Computed values

Ti-Mn-Al-Tl compound Ti₆Mn₃Al₂Tl (space group Cmmm, orthorhombic), in the Ti₆Mn₃TlIn₂ lattice
functional: hybrid DFT (HSE06)
calculated bandgap: 0.00 eV

InSiTe₃ (space group P3̄1m, trigonal)
functional: DD-RSH-CAM
calculated bandgap: 1.02 eV

MoRh2Si (space group P4/mmm)
functional: MS-PBEl
calculated bandgap: 0.00 eV

Ti₄S₅Te₃ (space group P3m1, trigonal)
functional: r²SCAN+rVV10
calculated bandgap: 0.00 eV

Hg₂SnGeP₄ (space group I4̄, tetragonal)
functional: hybrid DFT (HSE06)
calculated bandgap: 0.64 eV

Rb₃K₃OSe₂ (space group Fmm2, orthorhombic), in the Rb₃K₃OTe₂ lattice
functional: DFT (r2SCAN)
calculated bandgap: 1.50 eV

Na₄AuBr₂Cl (space group P2/m, monoclinic)
functional: RS-DDH
calculated bandgap: 3.83 eV

Cs2LiAlCl6 (space group Fm-3m), +2.25% biaxial strain in the (111) plane
functional: DD-r²SCANH
calculated bandgap: 7.27 eV

sulfur dioxide (SO₂) (space group P1, triclinic), under 1 GPa
functional: WC
calculated bandgap: 2.69 eV

zirconia (ZrO₂) (space group R3̄m, rhombohedral)
functional: r²SCAN+D3(BJ)
calculated bandgap: 4.36 eV
observed: ZrO2 (phase not stated): band gap = 5.8 eV (gate oxide)

PbHgS2 (space group Amm2), on the lattice of PbSnS2
functional: hybrid DFT (HSE06)
remark: doubtful: so small a gap may close between the k-points
calculated bandgap: 0.04 eV

Ti-W compound Ti₄W (space group I4/m, tetragonal)
functional: DFT (r2SCAN)
calculated bandgap: 0.00 eV

Mo6As5P (space group P-62m)
functional: hybrid DFT (HSE06)
calculated bandgap: 0.00 eV

AlIn2N3 (space group Imm2)
functional: WC
calculated bandgap: 0.51 eV

Cd₄SbAsBr₂ (space group I4̄, tetragonal), in the Cd₄SbAsI₂ lattice
functional: DFT (r2SCAN)
calculated bandgap: 0.83 eV

Sb2S2Se (space group R-3m)
functional: HSE06+D3
calculated bandgap: 0.99 eV
observed: Sb2S2Se (alloy, Pnma): band gap = 1.42 eV (film, optical transmission)